As1 Sc3 Se1 [No. 11] was studied in r²SCAN, where its volume equals 21.8 Å³ per atom. Co2 Hf2 Nb1 [No. 71] was studied in r²SCAN, where its volume equals 16.4 Å³ per atom. Ba4Zn2Si21 [Ama2] was studied in r²SCAN, where its volume equals 20.8 Å³ per atom. Mg3 Rh1 Sn1 [No. 63] was studied in r²SCAN, where its volume equals 19.5 Å³ per atom. Cl5 Co1 Fr3 [No. 140] was studied in r²SCAN+U+rVV10, where its volume equals 34.9 Å³ per atom. As2 Cu1 Fe2 H2 O10 [No. 2] was studied in r²SCAN+U, where its volume equals 11.0 Å³ per atom. Within r²SCAN+rVV10, Br5 Cs2 Na3 [No. 12] is found to have a volume of 34.0 Å³ per atom. LaMn3Sc4O12 [Im-3] was studied in r²SCAN+U, where its volume equals 11.5 Å³ per atom. Cu1 K1 O8 S2 [No. 12] was studied in r²SCAN, where its volume equals 13.5 Å³ per atom. HfPt3Zn2 [P-3m1] was studied in r²SCAN, where its volume equals 15.6 Å³ per atom. Within r²SCAN, Cs1 F8 Sc1 Sn2 [No. 2] is found to have a volume of 19.2 Å³ per atom. In experiments on C6H3Br3O2 (P212121), the volume is 14.42 Å³/atom (120 K, diffraction). C6H3Br3O2 [No. 19] was studied in r²SCAN+rVV10, where its volume equals 14.1 Å³ per atom. Within r²SCAN, In3 Rh2 Zr2 [No. 12] is found to have a volume of 19.9 Å³ per atom. In1 Ni1 Rh1 Y1 [No. 216] was studied in r²SCAN, where its volume equals 17.6 Å³ per atom. Cs2Na2ZrTe4 [C222] was studied in r²SCAN+rVV10, where its volume equals 42.6 Å³ per atom. Within r²SCAN, Ge1 H1 Ru1 Y1 [No. 129] is found to have a volume of 15.2 Å³ per atom.